BeMgP₄Si₂ [I-4, no. 82] by Boltzmann equation in r2SCAN -> share of the lattice thermal conductivity that is tunnelling between modes at 300 K by the Boltzmann equation in r2SCAN 0.25 %, ratio of the best direction's lattice thermal conductivity to the worst's at 300 K by the Boltzmann equation in r2SCAN 1.01, lattice thermal conductivity in its worst direction at 300 K by the Boltzmann equation in r2SCAN 35.98 W/(m K), mean width of the phonons, as a share of their frequency, at 300 K by the Boltzmann equation in r2SCAN 0.40 %, mean lattice thermal conductivity at 300 K by the Boltzmann equation in r2SCAN 36.22 W/(m K), mean lattice thermal conductivity in r2SCAN at 300 K in grains of 20 nm 6.54 W/(m K)
chalcopyrite ZnSiP2 [I-42d] by Boltzmann equation in r2SCAN -> share of the lattice thermal conductivity that is tunnelling between modes at 300 K by the Boltzmann equation in r2SCAN 0.58 %, ratio of the best direction's lattice thermal conductivity to the worst's at 300 K by the Boltzmann equation in r2SCAN 1.01, lattice thermal conductivity in r2SCAN at 300 K in the worst direction 27.7 W/(m K), mean width of the phonons, as a share of their frequency, at 300 K by the Boltzmann equation in r2SCAN 0.62 %, mean lattice thermal conductivity at 300 K by the Boltzmann equation in r2SCAN 27.73 W/(m K)
O₆Sr₂TaTm [P2₁/c, no. 14] by Boltzmann equation in r2SCAN -> share of the lattice thermal conductivity that is tunnelling between modes at 300 K by the Boltzmann equation in r2SCAN 14.43 %, ratio of the best direction's lattice thermal conductivity to the worst's at 300 K by the Boltzmann equation in r2SCAN 1.06, lattice thermal conductivity in its worst direction at 300 K by the Boltzmann equation in r2SCAN 3.36 W/(m K), mean width of the phonons, as a share of their frequency, at 300 K by the Boltzmann equation in r2SCAN 2.93 %, mean lattice thermal conductivity in r2SCAN at 300 K 3.43 W/(m K)
Ga2AlN3 [Imm2] by Boltzmann equation in r2SCAN -> share of the lattice thermal conductivity that is tunnelling between modes at 300 K by the Boltzmann equation in r2SCAN 0.07 %, ratio of the best direction's lattice thermal conductivity to the worst's at 300 K by the Boltzmann equation in r2SCAN 1.31, lattice thermal conductivity in its worst direction at 300 K by the Boltzmann equation in r2SCAN 114.22 W/(m K), mean width of the phonons, as a share of their frequency, at 300 K by the Boltzmann equation in r2SCAN 0.33 %, mean lattice thermal conductivity at 300 K by the Boltzmann equation in r2SCAN 126.99 W/(m K), mean lattice thermal conductivity in r2SCAN at 300 K in grains of 20 nm 13.55 W/(m K)
wolframite InTaO4 [P2/c] by Boltzmann equation in r2SCAN -> share of the lattice thermal conductivity that is tunnelling between modes at 300 K by the Boltzmann equation in r2SCAN 2.60 %, ratio of the best direction's lattice thermal conductivity to the worst's at 300 K by the Boltzmann equation in r2SCAN 1.68, lattice thermal conductivity in r2SCAN at 300 K in the worst direction 9.54 W/(m K), mean width of the phonons, as a share of their frequency, at 300 K by the Boltzmann equation in r2SCAN 1.42 %, mean lattice thermal conductivity at 300 K by the Boltzmann equation in r2SCAN 12.76 W/(m K)
HgMgS₂ [P-4m2, no. 115] by Boltzmann equation in r2SCAN -> share of the lattice thermal conductivity that is tunnelling between modes at 300 K by the Boltzmann equation in r2SCAN 4.06 %, ratio of the lattice thermal conductivity in r2SCAN at 300 K in the best direction to that in the worst 2.21, lattice thermal conductivity in r2SCAN at 300 K in the worst direction 1.39 W/(m K), mean width of the phonons, as a share of their frequency, in r2SCAN at 300 K 4.1 %, mean lattice thermal conductivity at 300 K by the Boltzmann equation in r2SCAN 2.51 W/(m K)
BaBi₂O₄ [C2/m, no. 12] by Boltzmann equation in r2SCAN+rVV10 -> share of the lattice thermal conductivity that is tunnelling between modes at 300 K by the Boltzmann equation in r2SCAN 13.03 %, ratio of the best direction's lattice thermal conductivity to the worst's at 300 K by the Boltzmann equation in r2SCAN 5.53, lattice thermal conductivity in r2SCAN with dispersion forces at 300 K in the worst direction 0.92 W/(m K), mean width of the phonons, as a share of their frequency, in r2SCAN with dispersion forces at 300 K 3.7 %, mean lattice thermal conductivity at 300 K by the Boltzmann equation in r2SCAN 2.44 W/(m K)
TaNbO4 [C2/m] by Boltzmann equation in r2SCAN -> share of the lattice thermal conductivity that is tunnelling between modes at 300 K by the Boltzmann equation in r2SCAN 1.88 %, ratio of the best direction's lattice thermal conductivity to the worst's at 300 K by the Boltzmann equation in r2SCAN 1.65, lattice thermal conductivity in its worst direction at 300 K by the Boltzmann equation in r2SCAN 8.97 W/(m K), mean width of the phonons, as a share of their frequency, at 300 K by the Boltzmann equation in r2SCAN 1.14 %, mean lattice thermal conductivity at 300 K by the Boltzmann equation in r2SCAN 11.29 W/(m K)
In₂O₅P [P-1, no. 2] by Boltzmann equation in r2SCAN -> share of the lattice thermal conductivity that is tunnelling between modes at 300 K by the Boltzmann equation in r2SCAN 7.21 %, ratio of the best direction's lattice thermal conductivity to the worst's at 300 K by the Boltzmann equation in r2SCAN 1.67, lattice thermal conductivity in r2SCAN at 300 K in the worst direction 2.95 W/(m K), mean width of the phonons, as a share of their frequency, at 300 K by the Boltzmann equation in r2SCAN 2.12 %, mean lattice thermal conductivity at 300 K by the Boltzmann equation in r2SCAN 3.80 W/(m K)
BaN₈SrV₄ [P-31m, no. 162] by Boltzmann equation in r2SCAN -> share of the lattice thermal conductivity that is tunnelling between modes at 300 K by the Boltzmann equation in r2SCAN 5.11 %, ratio of the best direction's lattice thermal conductivity to the worst's at 300 K by the Boltzmann equation in r2SCAN 2.67, lattice thermal conductivity in its worst direction at 300 K by the Boltzmann equation in r2SCAN 2.64 W/(m K), mean width of the phonons, as a share of their frequency, at 300 K by the Boltzmann equation in r2SCAN 1.34 %, mean lattice thermal conductivity in r2SCAN at 300 K 5.57 W/(m K)
In2PbTe [I-42d] by Boltzmann equation in r2SCAN+rVV10 -> share of the lattice thermal conductivity that is tunnelling between modes at 300 K by the Boltzmann equation in r2SCAN 6.59 %, mean width of the phonons, as a share of their frequency, at 300 K by the Boltzmann equation in r2SCAN 3.25 %
MgGa2SiN4 [I-42m] by Boltzmann equation in r2SCAN -> share of the lattice thermal conductivity that is tunnelling between modes at 300 K by the Boltzmann equation in r2SCAN 0.16 %, ratio of the best direction's lattice thermal conductivity to the worst's at 300 K by the Boltzmann equation in r2SCAN 1.10, lattice thermal conductivity in its worst direction at 300 K by the Boltzmann equation in r2SCAN 80.96 W/(m K), mean width of the phonons, as a share of their frequency, at 300 K by the Boltzmann equation in r2SCAN 0.37 %, mean lattice thermal conductivity in r2SCAN at 300 K 86.3 W/(m K)
chalcopyrite AlCuS₂ by Boltzmann equation in r2SCAN -> share of the lattice thermal conductivity that is tunnelling between modes at 300 K by the Boltzmann equation in r2SCAN 2.00 %, ratio of the best direction's lattice thermal conductivity to the worst's at 300 K by the Boltzmann equation in r2SCAN 1.03, lattice thermal conductivity in r2SCAN at 300 K in the worst direction 6.90 W/(m K), mean width of the phonons, as a share of their frequency, at 300 K by the Boltzmann equation in r2SCAN 2.40 %, mean lattice thermal conductivity at 300 K by the Boltzmann equation in r2SCAN 7.05 W/(m K)
BaZn2O3 [Immm] by Boltzmann equation in r2SCAN -> share of the lattice thermal conductivity that is tunnelling between modes at 300 K by the Boltzmann equation in r2SCAN 9.90 %, ratio of the best direction's lattice thermal conductivity to the worst's at 300 K by the Boltzmann equation in r2SCAN 1.10, lattice thermal conductivity in r2SCAN at 300 K in the worst direction 3.90 W/(m K), mean width of the phonons, as a share of their frequency, at 300 K by the Boltzmann equation in r2SCAN 4.78 %, mean lattice thermal conductivity at 300 K by the Boltzmann equation in r2SCAN 4.07 W/(m K)
BrLi₃O antiperovskite by Boltzmann equation in r2SCAN -> share of the lattice thermal conductivity that is tunnelling between modes at 300 K by the Boltzmann equation in r2SCAN 8.00 %, ratio of the best direction's lattice thermal conductivity to the worst's at 300 K by the Boltzmann equation in r2SCAN 1.00, lattice thermal conductivity in its worst direction at 300 K by the Boltzmann equation in r2SCAN 5.14 W/(m K), mean width of the phonons, as a share of their frequency, at 300 K by the Boltzmann equation in r2SCAN 4.10 %, mean lattice thermal conductivity in r2SCAN at 300 K 5.14 W/(m K)
Na2MgGeO4 [Pc] by Boltzmann equation in r2SCAN -> share of the lattice thermal conductivity that is tunnelling between modes at 300 K by the Boltzmann equation in r2SCAN 5.83 %, ratio of the best direction's lattice thermal conductivity to the worst's at 300 K by the Boltzmann equation in r2SCAN 1.45, lattice thermal conductivity in its worst direction at 300 K by the Boltzmann equation in r2SCAN 6.23 W/(m K), mean width of the phonons, as a share of their frequency, at 300 K by the Boltzmann equation in r2SCAN 1.85 %, mean lattice thermal conductivity at 300 K by the Boltzmann equation in r2SCAN 7.45 W/(m K)
Rb₃SbSe₄ [Pnma, no. 62] by Boltzmann equation in r2SCAN+rVV10 -> share of the lattice thermal conductivity that is tunnelling between modes at 300 K by the Boltzmann equation in r2SCAN 40.21 %, ratio of the best direction's lattice thermal conductivity to the worst's at 300 K by the Boltzmann equation in r2SCAN 1.28, lattice thermal conductivity in its worst direction at 300 K by the Boltzmann equation in r2SCAN 0.29 W/(m K), mean width of the phonons, as a share of their frequency, at 300 K by the Boltzmann equation in r2SCAN 5.39 %, mean lattice thermal conductivity in r2SCAN with dispersion forces at 300 K 0.342 W/(m K)
AgIn3P2Te2 [P-4m2] by Boltzmann equation in r2SCAN+rVV10 -> share of the lattice thermal conductivity that is tunnelling between modes at 300 K by the Boltzmann equation in r2SCAN 3.86 %, ratio of the best direction's lattice thermal conductivity to the worst's at 300 K by the Boltzmann equation in r2SCAN 2.43, lattice thermal conductivity in its worst direction at 300 K by the Boltzmann equation in r2SCAN 1.04 W/(m K), mean width of the phonons, as a share of their frequency, at 300 K by the Boltzmann equation in r2SCAN 3.84 %, mean lattice thermal conductivity in r2SCAN with dispersion forces at 300 K 2.03 W/(m K)
CuInSTe [I2₁2₁2₁, no. 24] by Boltzmann equation in r2SCAN+rVV10 -> share of the lattice thermal conductivity that is tunnelling between modes at 300 K by the Boltzmann equation in r2SCAN 1.45 %, ratio of the best direction's lattice thermal conductivity to the worst's at 300 K by the Boltzmann equation in r2SCAN 1.33, lattice thermal conductivity in its worst direction at 300 K by the Boltzmann equation in r2SCAN 4.57 W/(m K), mean width of the phonons, as a share of their frequency, at 300 K by the Boltzmann equation in r2SCAN 1.88 %, mean lattice thermal conductivity in r2SCAN with dispersion forces at 300 K 5.48 W/(m K)
Cd2ZnSe2S [Cmc21] by Boltzmann equation in r2SCAN+rVV10 -> share of the lattice thermal conductivity that is tunnelling between modes at 300 K by the Boltzmann equation in r2SCAN 2.00 %, ratio of the best direction's lattice thermal conductivity to the worst's at 300 K by the Boltzmann equation in r2SCAN 1.12, lattice thermal conductivity in its worst direction at 300 K by the Boltzmann equation in r2SCAN 4.63 W/(m K), mean width of the phonons, as a share of their frequency, at 300 K by the Boltzmann equation in r2SCAN 2.12 %, mean lattice thermal conductivity at 300 K by the Boltzmann equation in r2SCAN 4.94 W/(m K)
Ba2CaUO6 [P21/c] by Boltzmann equation in r2SCAN -> share of the lattice thermal conductivity that is tunnelling between modes at 300 K by the Boltzmann equation in r2SCAN 24.27 %, ratio of the best direction's lattice thermal conductivity to the worst's at 300 K by the Boltzmann equation in r2SCAN 1.16, lattice thermal conductivity in its worst direction at 300 K by the Boltzmann equation in r2SCAN 1.39 W/(m K), mean width of the phonons, as a share of their frequency, in r2SCAN at 300 K 4.4 %, mean lattice thermal conductivity at 300 K by the Boltzmann equation in r2SCAN 1.51 W/(m K)
CuSc₂Se₄ [Fd-3m, no. 227] by Boltzmann equation in r2SCAN+rVV10 -> share of the lattice thermal conductivity that is tunnelling between modes at 300 K by the Boltzmann equation in r2SCAN 3.00 %, mean width of the phonons, as a share of their frequency, at 300 K by the Boltzmann equation in r2SCAN 1.20 %
S₂Sn [P2₁/c, no. 14] by Boltzmann equation in r2SCAN+rVV10 -> share of the lattice thermal conductivity that is tunnelling between modes at 300 K by the Boltzmann equation in r2SCAN 15.93 %, ratio of the best direction's lattice thermal conductivity to the worst's at 300 K by the Boltzmann equation in r2SCAN 1.61, lattice thermal conductivity in r2SCAN with dispersion forces at 300 K in the worst direction 0.692 W/(m K), mean width of the phonons, as a share of their frequency, in r2SCAN with dispersion forces at 300 K 2.5 %, mean lattice thermal conductivity at 300 K by the Boltzmann equation in r2SCAN 0.89 W/(m K); vs experimental value: S2Sn (P-3m1): thermal conductivity = 3.45 W/(m K) (nanostructure, 16 nm, in the basal plane, 295 K, microfabricated thermoelectric measurement platform)
GaS₂ [P-1, no. 2] by Boltzmann equation in r2SCAN+rVV10 (remark: relaxed again to a b axis 17% shorter than its try's) -> share of the lattice thermal conductivity that is tunnelling between modes at 300 K by the Boltzmann equation in r2SCAN 1.37 %, ratio of the best direction's lattice thermal conductivity to the worst's at 300 K by the Boltzmann equation in r2SCAN 9.78, lattice thermal conductivity in its worst direction at 300 K by the Boltzmann equation in r2SCAN 1.17 W/(m K), mean width of the phonons, as a share of their frequency, at 300 K by the Boltzmann equation in r2SCAN 1.78 %, mean lattice thermal conductivity at 300 K by the Boltzmann equation in r2SCAN 6.62 W/(m K)